DFT results

## gallium monosulfide (space group R-3m), 2D sheet, number of layers: 1
HSE06@PBE results
valence band maximum below the vacuum level: 6.78 eV
experiment: GaS (P63/mmc): ionisation energy = 6.5 eV

## intermetallic Mg3La3TlGa2 (space group P3), point defect Ga_Mg^{0}, supercell of 27 atoms
PBE results
average outward movement of the atoms coordinating the defect site: -0.019 Å
maximum atomic displacement in the host lattice: 0.079 Å

## ordered SnS0.5Se1.5 (space group P3m1), point defect N_S, 1-in-4 replacement
SevenNet-l3i5+D3(BJ) (machine-learned potential) results
substitution energy E_sub: 2.69 eV

## CSi7 (space group P-4m2), point defect V_Si^{0} (site 2 of 4), 32-atom simulation cell, C-rich chemical potentials
SCAN results
remark: doubtful: it includes the strain energy of another functional's geometry
formation enthalpy: 3.26 eV

## HfZrTiCN2 (space group Amm2)
PW91 results
calculated Eg: 0.00 eV

## AIS (space group C2/m)
r2SCAN+D4 results
volume per atom: 19.7 Å3/atom
experiment: AgInS2 (R-3m): volume = 19.76 Å³/atom (diffraction)

## TiSiO4 (space group Pmn21), (100) surface, 5.7 Å film
SevenNet-l3i5 (machine-learned potential) results
γ_surf: 0.68 J/m²

## intermetallic TiWAl6 (space group C2/m), point defect Cd_Al (next to 8 Al, 2 Ti and 2 W), 1-in-18 replacement
r2SCAN results
substitution energy E_sub: 1.24 eV